Computed values

DFT-HSE06 predicts that the (100) surface of GeSc2Te4 (I-4m2) (8.9 Å film) has a calculated direct band gap of 1.172 eV. DFT-PBE gives cubic diamond (carbon) a calculated direct band gap of 5.624 eV. Experiment gives it a smallest direct gap of 7.4 eV (diamond, 298 K). PBE0@PBE predicts that the (110) 3C-silicon carbide surface (6.2 Å film with H-terminated surfaces) has a calculated direct band gap of 4.098 eV. When bulk SiC (cubic, F-43m) is measured, the smallest direct gap is 6.0 eV (300 K). PBE0@PBE predicts that a 2D sheet of rhombohedral germanium diiodide (GeI₂) (No. 166) (thickness 1 layer) has a calculated direct band gap of 3.983 eV. As measured, bulk GeI2 (P-3m1) has a band gap of 2.59 eV (optical measurement). PBE0@PBE gives a 2D sheet of rhombohedral Sb₂Se₂Te (No. 160) (number of layers: 2) a calculated direct band gap of 1.088 eV. DFT-PBE gives the (110) zincblende gallium phosphide surface (3.9 Å thick film) a calculated direct band gap of 2.052 eV. As measured, bulk GaP (F-43m) has a smallest direct gap of 2.88 eV. DFT-PBE predicts that a (10-10) slab of Sc₂GaN₃ (scandium gallium nitride) (film thickness ~8 Å, {211}-oriented with respect to the parent cubic axes, Bi in place of the outermost Sc) has a calculated direct band gap of 0.448 eV. PW91 gives the (11-20) rhombohedral ordered Cd₀.₅Zn₀.₅S surface (No. 160) (5.9 Å thick film) a calculated direct band gap of 2.184 eV. PBE0@PBE gives the (11-20) hexagonal Tl₃Cl₂I surface (No. 187) (6.9 Å thick film) a calculated direct band gap of 3.955 eV. DFT-PBE predicts that the (010) monoclinic Al₂GeSiO₇ surface (No. 8) (7.8 Å thick film) has a calculated direct band gap of 2.979 eV. DFT-PBEsol gives monoclinic Na₄ZrCO₆ (No. 5) a calculated direct band gap of 3.497 eV. PBE+D3(BJ) gives orthorhombic sodium bismuth sulfide (NaBiS₂) (No. 43) a calculated direct band gap of 0.958 eV. When NaBiS2 (alloy, Fm-3m) is measured, the band gap is 1.4 eV (nanostructure, optical absorption). HSE06@PBE predicts that a sheet of Ga8Se5S3 (Cm) (2 layers) has a calculated direct band gap of 2.485 eV. DFT-PBEsol gives orthorhombic sodium telluride (Na₂Te) (No. 62) a calculated direct band gap of 1.553 eV. HSE06@PBE predicts that the (100) rutile magnesium fluoride surface (No. 136) (4.6 Å thick film) has a calculated direct band gap of 8.763 eV. Measurements on bulk MgF2 (P42/mnm) find a band gap of 12.4 eV (reflectance). HSE06@PBE predicts that trigonal MgZn₂Te₃ (magnesium zinc telluride) (No. 156) has a calculated direct band gap of 2.163 eV. HSE06@PBE predicts that the (11-20) surface plane of trigonal GaAl₂As₃ (gallium aluminum arsenide) (No. 156) (10.0 Å thick film) has a calculated direct band gap of 1.701 eV. PBE0@PBE gives tetragonal zinc fluoride a calculated direct band gap of 6.986 eV. When it is measured, the band gap is 7.0 eV. HSE06@PBE gives CdZnTe2 (I-42d) a calculated direct band gap of 1.751 eV. DFT-PBE gives monoclinic Cd₂P₃I (No. 15) a calculated direct band gap of 1.552 eV. As measured, Cd2P3I (Cc) has a band gap of 1.83 eV. HSE06@PBE predicts that the (11-20) rhombohedral ordered Mg₀.₅Zn₀.₅Te surface (No. 160) (8.8 Å thick film) has a calculated direct band gap of 2.908 eV. DFT-r2SCAN predicts that the (11-20) trigonal InBNP surface (No. 156) (6.8 Å thick film) has a calculated direct band gap of 0.796 eV. HSE06@PBE gives a 2D sheet of hexagonal indium monosulfide (InS) (No. 194) (thickness 1 layer) a calculated direct band gap of 2.757 eV. Measurements on bulk InS (β, orthorhombic) find a smallest direct gap of 2.58 eV. HSEsol predicts that trigonal Si₃H (No. 164) (remark: doubtful: the step to a band edge, which was taken from another method's bands, may not hold here) has a calculated direct band gap of 2.035 eV. DFT-HSE06 gives the (0001) surface plane of trigonal tin dioxide (SnO₂) (No. 152) (6.3 Å thick film) a calculated direct band gap of 2.935 eV. In the lab, bulk SnO2 (rutile, P42/mnm) shows a band gap of 3.8 eV (powder, UV-vis-NIR diffuse reflectance). HSE06@PBE predicts that a sheet of Ga3Te2Se (Cm) (2 layers) has a calculated direct band gap of 1.867 eV. As measured, Ga3Te2Se (alloy, C2/m) has a band gap of 1.78 eV (nanostructure, room-temperature photoluminescence). HSE06@PBE gives the (100) surface plane of orthorhombic Ga₂AlAs₃ (gallium aluminum arsenide) (No. 44) (10.2 Å thick film) a calculated direct band gap of 1.854 eV. DFT-HSE06 gives a (001) slab of barium orthostannate (Ba₂SnO₄) (thickness ~13 Å, Pb replacing the outermost Ba atoms) a calculated direct band gap of 3.992 eV. PBE0+D3(BJ) predicts that the (100) monoclinic Hf₂N₂O surface (No. 12) (17.8 Å thick film) has a calculated direct band gap of 3.940 eV. RPBE+D3 predicts that the (110) chalcopyrite copper gallium telluride surface (8.5 Å thick film) has a calculated direct band gap of 1.153 eV. In experiments on bulk CuGaTe2 (chalcopyrite, I-42d), the band gap is 1.24 eV. DFT (LDA) predicts that the (11-20) rhombohedral ordered Ga₀.₄In₀.₆As surface (No. 160) (8.4 Å thick film) has a calculated direct band gap of 1.009 eV. PBE+D3 predicts that the (11-20) surface plane of greenockite (cadmium sulphide) (4.1 Å thick film) has a calculated direct band gap of 2.502 eV. Measurements on bulk CdS (P63mc) find a band gap of 2.58 eV (at 1.3 K).